Computed values

formula; space group; functional; result; expt.
C16H23N3O5; P1; r2SCAN with spin–orbit coupling; r²SCAN energy gap with spin-orbit interaction 2.87 eV; -
Ce2Mo2C3; C2/m; r2SCAN meta-GGA; "ε′(633 nm) 2.6; imaginary relative permittivity (2nk) at 633 nm 17"; -
Ba2SrIn2Bi4; C2/m; r2SCAN+rVV10; "number of 5p electrons per barium atom in filled states 6.0; occupied Ba 5p band centre relative to EF -14.58 eV; number of 5s electrons per indium atom in filled states 1.3; occupied In 5s band centre relative to EF -5.61 eV; number of 5p electrons per indium atom in filled states 1.9; number of 6s electrons per bismuth atom in filled states 1.8"; -
Sc2RhAu; P4/mmm; r2SCAN meta-GGA; "width of the energy range where the principal components of Re ε differ in sign 0.00 eV; mean ε2 over 800–2500 nm (interband only, no Drude term) 18"; -
Ba2Hg; I4/mmm; r2SCAN+rVV10; "shear modulus 9.5 GPa; E 24.1 GPa; Poisson's ratio 0.27; mass density 5.95 g/cm3; K 17.4 GPa; Ranganathan–Ostoja-Starzewski anisotropy index 0.40"; -
geversite (platinum diantimonide); -; r2SCAN meta-GGA; volume 22.9 Å³/atom; volume 22.28 Å³/atom (diffraction)
Pd7Ge2Sb; I4/mmm; r2SCAN meta-GGA; "mean Pd Bader volume 17.0 Å3; mean Ge Bader volume 12.8 Å3; mean Sb Bader volume 18.0 Å3"; -
Ti5Se8; C2/m; r2SCAN meta-GGA; "shear modulus 42.7 GPa; E 104 GPa; Poisson's ratio 0.21; mass density 5.31 g/cm3; K 59.8 GPa; Ranganathan–Ostoja-Starzewski anisotropy index 0.15"; -
ScZrRhPd; F-43m; r2SCAN meta-GGA; "average net Bader charge per Sc atom 1.59 e; average net Bader charge per Zr atom 1.59 e; average net Bader charge per Rh atom -1.73 e; average net Bader charge per Pd atom -1.44 e"; -
C4H9Li2MoNO9; C2/m; r2SCAN+U+rVV10; "mean Li Bader volume 3.1 Å3; mean Mo Bader volume 9.2 Å3; mean C Bader volume 6.5 Å3; mean O Bader volume 15.5 Å3; mean N Bader volume 10.1 Å3; mean H Bader volume 3.8 Å3"; -
Ca2Ir2Sn2B; C2/m; r2SCAN meta-GGA; "average net Bader charge per Ca atom 1.44 e; average net Bader charge per Ir atom -1.50 e; average net Bader charge per Sn atom -0.08 e; average net Bader charge per B atom 0.28 e"; -
CaMgVF6; P-31c; r2SCAN+U shifted to the HSE06 gap; "n⊥c (λ = 589 nm) 1.46; refractive index nc at 589 nm 1.45"; -
Sc4Co2IrCu; R-3m; r2SCAN meta-GGA; ΔEf -0.51 eV atom⁻¹; -
MnNiPtAl; I-4m2; r2SCAN meta-GGA; density of states at the Fermi level 0.31 per eV per atom; -
Ra2Sr2Sb2O; I4/mmm; r2SCAN+rVV10; "average net Bader charge per Ra atom 1.33 e; average net Bader charge per Sr atom 1.41 e; average net Bader charge per Sb atom -1.97 e; average net Bader charge per O atom -1.54 e"; -
La4C7; P21/c; r2SCAN meta-GGA; "shear modulus 40.9 GPa; E 108 GPa; Poisson's ratio 0.31; mass density 5.48 g/cm3; K 96.4 GPa; Ranganathan–Ostoja-Starzewski anisotropy index 0.40"; -
KHf2(AsO4)3; R-3c; r2SCAN meta-GGA; "distance to the convex hull 0.0 meV per atom; cohesive energy 5.44 eV atom⁻¹; mass density 4.65 g/cm3; spin-orbit-corrected formation energy per atom -2.311 eV atom⁻¹"; -
C3H10Cl2N2Pt; Pbcm; r2SCAN+rVV10; "number of 2p electrons per nitrogen atom in filled states 3.8; centre of gravity of the occupied N 2p states with respect to the top of the valence band -7.38 eV; number of 1s electrons per hydrogen atom in filled states 0.6; centre of gravity of the occupied H 1s states with respect to the top of the valence band -6.63 eV; number of 5d electrons per platinum atom in filled states 8.6; centre of gravity of the occupied Pt 5d states with respect to the top of the valence band -2.23 eV"; -
MgGa2SiAs4; I-42m; r2SCAN meta-GGA; "average net Bader charge per Mg atom 1.59 e; average net Bader charge per Ga atom 0.76 e; average net Bader charge per Si atom 1.39 e; average net Bader charge per As atom -1.13 e"; -
CaMg9Ga3; C2/m; r2SCAN meta-GGA; "unscreened intraband plasma energy 5.25 eV; lowest bare plasma energy over all polarisations 4.59 eV; lowest bulk plasmon energy 11.76 eV; plasmonic figure of merit −ε′/ε″ at 633 nm 1.2; absorptance averaged over the solar spectrum in the opaque limit 20 %; T_vis of a 10 nm film 19 %"; -
Zr4IrAl; I422; r2SCAN meta-GGA; "shear modulus 35.5 GPa; E 97.4 GPa; Poisson's ratio 0.37; mass density 7.97 g/cm3; K 128 GPa; Ranganathan–Ostoja-Starzewski anisotropy index 0.32"; -
NaAg2GaF8; C2/m; r2SCAN meta-GGA; "electron effective mass along [101] 6.0 m_e; electron effective mass along the b axis 13 m_e; electron effective mass along a direction 3° from [10−1] 40 m_e"; -
Ca3PdSi3; Cmcm; r2SCAN meta-GGA; density of states at the Fermi level 0.29 per eV per atom; -
CsGdSe2; R-3m; r2SCAN+rVV10; "Gd–Se nearest-neighbor distance 2.91 Å; Cs–Se nearest-neighbor distance 3.57 Å"; -
Cu2C5NH4SBr; Pc; r2SCAN meta-GGA; splitting of the top two valence bands 0.01 eV; -
Ni2(SeO3)(SeO4); Cm; HSE06 hybrid DFT; calculated Eg^dir 4.97 eV; -
Np2O3Cl4; P-1; r2SCAN+rVV10 shifted to the HSE06 gap; "n(589 nm) at 17° from c 2.34; principal refractive index at 589 nm (29° from a) 2.37; refractive index at 589 nm for light polarized at 23° to b 2.44"; -
Sc3Cu3Bi4; I-43d; r2SCAN meta-GGA; "C11 135 GPa; C12 47.8 GPa; C44 35.9 GPa"; -
CaMg30CrO32; P4/mmm; r2SCAN+U shifted to the HSE06 gap; "refractive index in the long-wavelength limit 1.70; high-frequency dielectric constant 2.89; n at 589 nm 1.72; static electronic birefringence 0.001; optical birefringence at 589 nm 0.002; Abbe's number 63"; -
Tl2MoBr4Cl2; C2/m; r2SCAN+U+rVV10; magnetization M 0.00 μB/atom; -
Mg4Pd5Bi4; R3m; r2SCAN meta-GGA; "number of 4d electrons per palladium atom in filled states 9.5; occupied Pd 4d band centre relative to EF -3.21 eV; number of 6s electrons per bismuth atom in filled states 1.8; occupied Bi 6s band centre relative to EF -11.22 eV; number of 6p electrons per bismuth atom in filled states 3.8; occupied Bi 6p band centre relative to EF -3.21 eV"; -
Y5GaS5; C2/m; r2SCAN meta-GGA; "average net Bader charge per Y atom 1.86 e; average net Bader charge per Ga atom -2.03 e; average net Bader charge per S atom -1.45 e"; -